Computed values

compound  space group  case  method  volume [Å³ per atom]  measured
InTe  Fm-3m, No. 225  under 4 GPa  DFT (PBEsol)  27.2  InTe (Fm-3m) at ambient pressure: volume = 29.22 Å³/atom (diffraction)
Ti2InC MAX phase  -  -  DFT (PBEsol)  14.7  -